Computed values

Task: estimate the SevenNet-0 (machine-learned potential) result for ZrTa2W3 (P4/mmm).
Answer: volume per atom 17.7 Å³/atom

Q: What does MGGAC give for β-Y2Si2O7 (C2/m) (-1% biaxial strain in the (001) plane)?
A: The computed band gap is 5.84 eV.

Task: estimate the PET-OMat-S (machine-learned potential) result for MnCo2AuN (P4/mmm).
Answer: Voigt–Reuss–Hill shear modulus 80.93 GPa, modulus of elasticity (Hill average) 209.6 GPa, single-crystal elastic constant C11 307.7 GPa, single-crystal elastic constant C12 148.3 GPa, single-crystal elastic constant C13 99.76 GPa and single-crystal elastic constant C33 243.1 GPa

Task: estimate the r2SCAN result for ZrTiSnS6 (P3m1) (remark: doubtful: it includes the strain energy of another functional's geometry).
Answer: formation enthalpy -1.27 eV/atom

Task: estimate the PBEsol+D3 result for Au3Cu5 (Cmmm) (at 3 GPa).
Answer: DOS near E_F (about ±0.2 eV) 0.266 states/eV per atom

Q: What does PBEsol+DMFT give for CrFeCoSi (F-43m)?
A: The long-time d-shell moment in the paramagnet (maximum over sites) is 1.892 μ_B and the highest instantaneous on-site magnetic moment of the d electrons is 2.591 μ_B.

Task: estimate the HSE06 result for CsIBr2 (P6_3/mmc).
Answer: formation enthalpy -1.13 eV/atom

Task: estimate the r2SCAN result for Ga3PAs2 (I4/mmm).
Answer: crystallographic density D_x 5.939 g/cm^3, ⟨d_NN⟩ 2.582 Å, a 3.718 Å, c-axis lattice parameter 15.78 Å and ⟨d_NN⟩ (Ga site, 6-fold coordination) 2.630 Å

Task: estimate the PET-OMat-S (machine-learned potential) result for Na2LaBiS4 (P2/m).
Answer: Voigt–Reuss–Hill shear modulus 23.34 GPa, modulus of elasticity (Hill average) 58.28 GPa, Γ-point frequency of the computational cell's topmost phonon branch 257.8 1/cm, polycrystalline Poisson's ratio ν (Hill average) 0.249, longitudinal sound velocity v_l (polycrystalline) 4.022 km s⁻¹ and isotropic aggregate V_S 2.326 km s⁻¹

Q: What does HSE06 give for YNi3Zn2 (Cmmm) (remark: doubtful: it includes the strain energy of another functional's geometry)?
A: The formation enthalpy is -0.36 eV/atom.

Task: estimate the MGGAC result for Cs2AgCl (P4/mmm).
Answer: m_h* (harmonic average over directions) 0.340 m0

Q: What does PBEsol give for CuSc4AlTe8 (P-42m)?
A: The formation enthalpy is -0.67 eV/atom.

Task: estimate the MS0 result for InSnCu4 (F-43m).
Answer: formation enthalpy -0.01 eV/atom

Q: What does r2SCAN+D3(BJ) give for ordered Ga0.25Al0.75N (R3m)?
A: The computed lowest direct bandgap is 3.748 eV.
As measured, Ga0.25Al0.75N (alloy, wurtzite, P63mc) has a band gap of 5.25 eV (film, 300 K, deep-UV photoluminescence).

Q: What does HSE06 give for WNi3MgZn (I4/mmm)?
A: The DOS near E_F (about ±0.4 eV) is 0.381 states/eV per atom and the Γ-point frequency of the computational cell's topmost phonon branch is 334.0 1/cm.

Task: estimate the r2SCAN result for ordered Sn0.4Si0.2Ge0.4 (R3m) (P = 6 GPa).
Answer: computed band gap 0.00 eV

Q: What does HLE16 give for ordered LiSrP0.5As0.5 (P-6m2)?
A: The average high-frequency dielectric constant is 6.863 and the isotropically averaged refractive index n(λ → ∞) is 2.620.

Task: estimate the MACE-MPA-0 (machine-learned potential) result for NiCuAl2 (P-6m2).
Answer: single-crystal elastic constant C44 71.92 GPa, polycrystalline Poisson's ratio ν (Hill average) 0.291, longitudinal sound velocity v_l (polycrystalline) 5.908 km s⁻¹, isotropic aggregate V_S 3.207 km s⁻¹ and Debye temperature from elastic constants 454.1 K

Task: estimate the PBEsol result for In4N2PAs (P3m1) (remark: without LO-TO splitting).
Answer: top zone-centre optical mode 508 1/cm

Q: What does HSE06 give for Cs2KRuH6 (Fm-3m) (remark: doubtful: the run may have ended in a false, metastable or unconverged electronic or spin state)?
A: The lowest q = 0 optical phonon frequency ν_opt (minus sign if imaginary) is -2437 1/cm.

Q: What does HSE06 give for VCuAu2 (I-4m2) (remark: not the ground state; doubtful: the cell isn't fully relaxed)?
A: The formation enthalpy is -0.09 eV/atom.

Q: What does BEEF-vdW give for α-CF4 (C2/c) (at 4 GPa)?
A: The lowest q = 0 optical phonon frequency ν_opt (minus sign if imaginary) is 71.46 1/cm.

Q: What does MACE-MPA-0 (machine-learned potential) give for pyrite-type GeO2?
A: The lowest q = 0 optical phonon frequency ν_opt (minus sign if imaginary) is 165.2 1/cm.

Task: estimate the HSE06 result for Mg2ScTaO6 (R3) (+1.5% biaxial strain in the (0001) plane, other dimensions held).
Answer: computed lowest direct bandgap 6.205 eV

Q: What does SCAN give for HfZrSb (C2/c) (remark: doubtful: it includes the strain energy of another functional's geometry)?
A: The excess enthalpy over a mechanical mixture of I4/mmm Zr2Sb and I4/mmm Hf2Sb is 1.163 meV per atom.

Q: What does HISS give for FrFeF6 (R-3)?
A: The lowest q = 0 optical phonon frequency ν_opt (minus sign if imaginary) is 10.14 1/cm.

Q: What does r2SCAN give for Ti3SnO8 (C222)?
A: The computed band gap is 2.81 eV.

Q: What does PBEsol+SOC give for Hf2PtS5Se (P3m1) (uniaxial ε_[1-100] = +2%, ε_⊥ = 0)?
A: The computed lowest direct bandgap is 1.067 eV.

Q: What does r2SCAN+D3(BJ)-ATM give for NaAgAu2Se2 (C2/m)?
A: The CBM effective mass is 0.37 m0.

Q: What does r2SCAN give for ordered NaCl0.5I0.5 (I-42d)?
A: The crystallographic density D_x is 2.396 g/cm^3, the ⟨d_NN⟩ is 2.781 Å, the a is 6.731 Å, the c-axis lattice parameter is 12.75 Å and the mean bond length at the Na site for 2-fold coordination is 2.685 Å.

Q: What does vdW-DF-C09 give for Zr2ZnN (R-3m)?
A: The volume per atom is 15.7 Å³/atom.

Q: What does optB88-vdW give for Sc3Pd2Zn (P4/mmm)?
A: The DOS near E_F (about ±0.2 eV) is 0.688 states/eV per atom.